| crystal | symmetry | system | theory | remark | result | expt. |
|---|---|---|---|---|---|---|
| In$_{2}$GaP$_{3}$ | No. 156 | - | DFT (PBE) | - | hole mass (harmonic mean over directions) 0.119 m_e | - |
| Pb$_{7}$SnS$_{4}$Se$_{4}$ | No. 65 | - | r2SCAN meta-GGA | doubtful: so small a gap may close between the k-points | calculated band gap 0.07 eV | - |
| L12 FeNi$_{3}$ | No. 221 | +1.5% [001] uniaxial strain, lateral dimensions fixed | WC | doubtful | mean Fermi velocity 3.142 10⁵ m/s | - |
| Ge3Si | P3m1 | +1.5% biaxial strain in the (0001) plane, other dimensions held | DFT (PBEsol) | - | lowest optical phonon at the zone centre (negative if imaginary) 49.88 cm⁻¹ | - |
| GeAl | No. 65 | - | PET-OMAD-S (machine-learned potential) | - | volume 17.5 Å³ per atom | - |
| palladium (Pd) | No. 225 | - | DFT (PBE) | - | density of states within about 0.2 eV of the Fermi level 2.249 states/eV per atom; mean Fermi velocity 2.749 10⁵ m/s; shear modulus (Hill average) 43.88 GPa; Young's modulus (Hill average) 121.1 GPa; elastic constant C11 200.8 GPa; elastic constant C12 151.9 GPa | shear modulus = 44 GPa (fcc), Young's modulus = 115 GPa, C11 = 234.1 GPa (0 K, low-temperature limit), C12 = 176 GPa (fcc, 298 K) |
| ordered Sc$_{0.5}$In$_{0.5}$N | No. 166 | -4.5% [0001] uniaxial strain, lateral dimensions fixed | optB88-vdW | - | calculated band gap 2.00 eV | - |
| CdMnTe$_{2}$ | No. 123 | - | SevenNet-l3i5 (machine-learned potential) | not the ground state | bulk modulus 51 GPa | Cd0.5Mn0.5Te (alloy, zincblende, F-43m): bulk modulus = 40 GPa (ultrasonic) |
| B2 TiRu | No. 221 | under biaxial strain of -1.6% in the (110) plane | SevenNet-l3i5 (machine-learned potential) | without LO-TO splitting | highest zone-center phonon 182 cm⁻¹ | - |
| LiSe$_{2}$NbO$_{7}$ | No. 63 | - | DFT-LDA | doubtful | electron effective mass 1.38 electron masses | - |
| YGaAlN$_{3}$ | No. 8 | under uniaxial strain of +1.5% in the [100] direction | DFT (PBEsol) | - | hole mass (harmonic mean over directions) 1.270 m_e | - |
| selenium (Se) | No. 221 | - | DFT-LDA | doubtful: it includes the strain energy of another functional's geometry | energy relative to the P3121 structure 72.58 meV/atom | - |
| CdFeTe2 | P-4m2 | - | MACE-MPA-0 (machine-learned potential) | - | volume 32.4 Å³ per atom | - |
| rock-salt InN | Fm-3m | - | SevenNet-l3i5 (machine-learned potential) | - | formation energy 0.26 eV per atom | InN (wurtzite, P63mc): formation enthalpy = -17.6 kJ/mol, or -0.0912 eV/atom (298 K) |
| TaTi3Si4 | Pmmm | -0.5% biaxial strain in the (100) plane | DFT (PBE) | - | lattice constant a 3.611 Å; lattice constant b 4.381 Å; lattice constant c 7.530 Å; density 6.090 g/cm³; mean distance to the nearest neighbour 2.601 Å; shortest distance from Ti to its first shell of neighbours 2.583 Å | - |
| LaYSc$_{2}$O$_{6}$ | No. 121 | - | DFT (PBE) | - | calculated smallest direct gap 3.272 eV | - |
| ordered Mo$_{0.5}$W$_{0.5}$S$_{2}$ | No. 187 | under biaxial strain of +0.8% in the (0001) plane | optB88-vdW | - | electron effective mass 0.69 electron masses | - |
| Li$_{2}$MgZrO$_{4}$ | No. 119 | under uniaxial strain of +0.8% in the [001] direction | PET-MAD-S 1.6 (machine-learned potential) | - | lowest optical phonon at the zone centre (negative if imaginary) -106.6 cm⁻¹ | - |
| W$_{2}$MoSi$_{6}$ | No. 21 | under biaxial strain of -3% in the (010) plane | DFT (PBEsol) | - | volume 12.7 Å³ per atom | - |
| HgTe | I-4m2 | - | PW91 | - | density of states within about 0.2 eV of the Fermi level 0.391 states/eV per atom; mean Fermi velocity 11.09 10⁵ m/s | - |
| A15 Nb3Pt | Pm-3n | - | WC | - | density of states within about 0.2 eV of the Fermi level 1.228 states/eV per atom | - |
| In$_{2}$Hf$_{2}$O$_{7}$ | No. 12 | - | DFT (PBE) | - | calculated smallest direct gap 2.595 eV | - |
| LiMgH$_{2}$ | No. 123 | lattice parameters set to LiZnH$_{2}$ values | DFT (PBEsol) | - | density of states within about 0.2 eV of the Fermi level 0.209 states/eV per atom; mean Fermi velocity 6.622 10⁵ m/s | - |
| quartz-type germanium oxide | - | - | r2SCAN meta-GGA | - | volume 13.6 Å³ per atom | volume = 13.54 Å³/atom (298 K, diffraction) |
| rocksalt tantalum monocarbide | - | - | CHGNet 0.3.0 (machine-learned potential) | - | bulk modulus 269 GPa | bulk modulus = 344 GPa (room-temperature experiment of Brown et al. 1966) |
| Bi$_{4}$NO$_{4}$Cl | No. 12 | - | DFT-LDA | - | volume 17.3 Å³ per atom | - |
| WTa3O8 | Cmmm | - | r2SCAN meta-GGA | - | density of states within about 0.4 eV of the Fermi level 0.415 states/eV per atom | - |
| VHI | No. 194 | 2 GPa | DFT (PBE) | - | magnetic moment 1.00 μB per atom | - |
| RuCoGa$_{2}$ | No. 123 | - | PET-OMat-S (machine-learned potential) | - | elastic constant C44 86.30 GPa; Poisson's ratio (Hill average) 0.310; longitudinal speed of sound in a polycrystal 5.420 km/s; transverse speed of sound in a polycrystal 2.842 km/s; elastic Debye temperature 402.5 K | - |
| Cd2SeSO8 | #38 | - | PBEsol+U | - | hole mass (harmonic mean over directions) 1.579 m_e | - |
| CsGeClI$_{2}$ | No. 47 | - | DFT (PBE) | - | density 4.200 g/cm³; mean distance to the nearest neighbour 3.084 Å; lattice constant a 4.500 Å; lattice constant b 5.253 Å; lattice constant c 8.274 Å; mean distance from the Ge site to its 2 nearest neighbours 2.627 Å | - |
| Li2Co3NbO8 | R-3m | -2% uniaxial strain along [1-100] | DFT (PBE) | - | mean transverse strain 0.601 % | - |